Simulation summary

## ordered ZnS0.6Se0.4 [R3m, no. 160], under +4.5% shear between [0001] and [1-100]
PBEsol results
hole eff. mass (directional harmonic avg.): 0.329 m₀
E_strained − E_unstrained: 3.474 meV per atom
shear stress τ: 1.208 GPa

## YSc2AlN4 [I4/mmm, no. 139]
r2SCAN results
cell volume per atom: 12 A^3/atom

## MoTiCr2N4 [P2/m, no. 10], lattice fixed to that of HfTiCr2N4
LDA (VWN) results
D(E) averaged from about 0.2 eV below to about 0.2 eV above EF: 0.564 states/eV per atom
degree of spin polarisation around EF: 9.17 %
maximum atom-resolved spin moment: 2.067 μ_B

## PTaO4 [Cmmm, no. 65], uniaxially strained by +2% along [010]
PBEsol results
E_strained − E_unstrained: 8.118 meV per atom
axial stress under uniaxial loading (tensile positive): 13.61 GPa

## Al3PAs2 [P3m1], at 1 GPa
GFN1-xTB (tight binding) results
cell volume per atom: 21 A^3/atom

## ordered MoS1.5Se0.5 [P-3m1, no. 164]
PBE+D3(BJ) results
cell volume per atom: 18 A^3/atom

## KSnSb [P6_3mc, no. 186]
LDA+SOC results
remark: doubtful: the gap is so narrow that the bands may be crossed or inverted
calculated Eg^dir: 0.124 eV

## hcp Co [P63/mmc], at 15 GPa
MEAM (force field) results
cell volume per atom: 10 A^3/atom
lab value: Co (P63/mmc) at ambient pressure: volume 11.07 Å³/atom (diffraction)

## defect chalcopyrite HgGa2Se4, biaxial ε∥ = +1%, (001) plane
r2SCAN results
strain perpendicular to the (001) plane: -1.173 %

## Ag2Ga2Se3Te [P3m1]
PBE+D3 results
remark: doubtful
D(E) averaged from about 0.2 eV below to about 0.2 eV above EF: 0.220 states/eV per atom

## MoVS2Te2 [P3m1], +0.75% uniaxial strain along [1-100]
PBE+D3(BJ) results
cell volume per atom: 20 A^3/atom

## Mo3W5N8 [P-3m1]
PBE results
remark: doubtful: the cells may differ in a second way, such as a distortion that only some of them made, so their differences needn't come from the stated change
cell volume per atom: 10 A^3/atom

## Heusler TiRu2Al [Fm-3m]
r2SCAN results
D(E) averaged from about 0.2 eV below to about 0.2 eV above EF: 0.855 states/eV per atom
mean magnitude of the group velocity on the Fermi surface: 3.417 10⁵ m/s
G_Hill: 100.9 GPa
E_VRH: 263.4 GPa
elastic stiffness constant C11: 364.4 GPa
elastic stiffness constant C12: 156.9 GPa

## PdNiSi2 [P2_1/m, no. 11], biaxial ε∥ = -0.5%, (001) plane
PET-OMAD-S (machine-learned potential) results
cell volume per atom: 13 A^3/atom

## ZnO [P42/mnm], +3% biaxial strain in the (001) plane
revPBE+D3(BJ) results
remark: doubtful
⟨ε∞⟩: 4.789
directionally averaged long-wavelength refractive index: 2.188
lab value: unstrained ZnO (P63mc): electronic permittivity 3.7; unstrained ZnO (wurtzite, P63mc): refractive index 2 (300 K)

## Ti12Pb2TlSn [P-6m2]
PBEsol results
heat of formation: -0.2 eV atom⁻¹

## GeBi2Se2Te2, two-dimensional (2D) nanosheet
HSEsol results
remark: doubtful
ionization potential: 6.3 eV

## NaPt3Al [P6/mmm, no. 191], uniaxially strained by +1% along [0001]
PBE results
average transverse strain: -0.265 %

## VTe2, two-dimensional (2D) nanosheet, lattice fixed to that of TaTe2
MACE-MPA-0 (machine-learned potential) results
lowest optical phonon frequency at Γ (imaginary shown as negative): 87.64 cm^-1

## Zr2TiSnS8 [C2/c, no. 15]
PET-OMat-S+D3(BJ) (machine-learned potential) results
G_Hill: 28.33 GPa
E_VRH: 70.55 GPa
max. Γ phonon freq. (computed cell): 344.9 cm^-1
ΔE relative to the C2/m ordered structure (67% unlike pairs): -1.376 meV per atom
polycrystalline Poisson's ratio ν (Hill average): 0.245
longitudinal sound velocity vl (polycrystalline): 4.678 km/s

## WSe3 [P4/ncc]
RPBE results
conduction-band effective mass: 0.73 m₀

## WGe2 [I4/mmm, no. 139]
LDA results
heat of formation: 0.0 eV atom⁻¹

## Cd4Sb6ICl [C2, no. 5]
PET-OMat-S (machine-learned potential) results
heat of formation: -0.2 eV atom⁻¹

## TiPtSe4 [P2/m]
LAK results
remark: doubtful
D(E) averaged from about 0.2 eV below to about 0.2 eV above EF: 0.086 states/eV per atom